Simulation summary

* C2Si3 (Imm2, no. 44): PBEsol volume 11.8 Å^3/atom
* Fe3Sb (Pm-3m, no. 221): PBEsol volume 13.4 Å^3/atom
* CdGa2Se4 (Aem2): PBEsol volume 25.2 Å^3/atom [expt.: CdGa2Se4 (I-4): volume 25.28 Å³/atom (diffraction)]
* Ag2PdSn (Pm, no. 6), (100) biaxial strain, ε = -0.5%: PBEsol volume 17.3 Å^3/atom
* Ba2BiTaO6 (R-3, no. 148), (10-10) biaxial strain, ε = -3%: CHGNet 0.3.0 (machine-learned potential) volume 15.9 Å^3/atom
* stannite-type Cu2HgSnSe4, under uniaxial strain of +4.5% in the [001] direction: rSCAN volume 24.9 Å^3/atom [expt.: unstrained Cu2HgSnSe4 (I-42m): volume 24.25 Å³/atom (diffraction)]
* Ba3SrRu2O9 (P-3m1, no. 164): PBEsol volume 14.2 Å^3/atom
* PtPdCo2Si4 (Pm): PET-OMat-S (machine-learned potential) volume 13.5 Å^3/atom
* In2NP (R3m, no. 160): PBEsol volume 20.1 Å^3/atom
* CuGa2SiN4 (P-6m2): MACE-MPA-0 (machine-learned potential) volume 10.5 Å^3/atom
* MgO (Fm-3m): PET-MAD-S 1.6 (machine-learned potential) volume 9.3 Å^3/atom [expt.: volume 9.34 Å³/atom (300 K, diffraction)]
* pyrite PdSe2, under uniaxial strain of -0.8% in the [110] direction: PET-OMAD-S (machine-learned potential) volume 19.4 Å^3/atom [expt.: unstrained PdSe2 (Pbca): volume 21.20 Å³/atom (diffraction)]
* ordered Hf0.25Zr0.75O2 (P1, no. 1), under uniaxial strain of -3% in the [001] direction: PBE volume 11.7 Å^3/atom
* Zn4S3Te (Cm): Stillinger-Weber (force field) volume 22.2 Å^3/atom
* PbSi3C4 (Amm2, no. 38), ordered, space group Imm2: GFN1-xTB (tight binding) volume 12.5 Å^3/atom
* PbMg2SeTe2 (Imm2, no. 44): PBEsol volume 34.8 Å^3/atom
* PbZnSSe (P3m1, no. 156): PET-OMat-S (machine-learned potential) volume 29.3 Å^3/atom
* In2GaAlAs4 (Cm, no. 8): PET-OMat-S (machine-learned potential) volume 26.5 Å^3/atom
* ordered Sn0.125Si0.875 (Amm2, no. 38), at p = 1.5 GPa: PBEsol volume 21.3 Å^3/atom
* ordered Sn0.25Ge0.75Te (C2/m, no. 12), under uniaxial strain of -2.4% in the [100] direction: PBEsol volume 26.8 Å^3/atom
* RhCo (R-3m, no. 166), at p = 12 GPa: PET-OMat-S (machine-learned potential) volume 11.8 Å^3/atom
* cubic LaAlO3 (Pm-3m, no. 221), at p = 12 GPa: r2SCAN+D3(BJ) volume 10.3 Å^3/atom [expt.: LaAlO3 (Pm-3m) at ambient pressure: volume 11.11 Å³/atom (diffraction)]
* ZrSe2 (P42/nmc): LDA volume 22.7 Å^3/atom
* Sc6Al2CN (Fm-3m, no. 225): PET-OMat-S (machine-learned potential) volume 17.8 Å^3/atom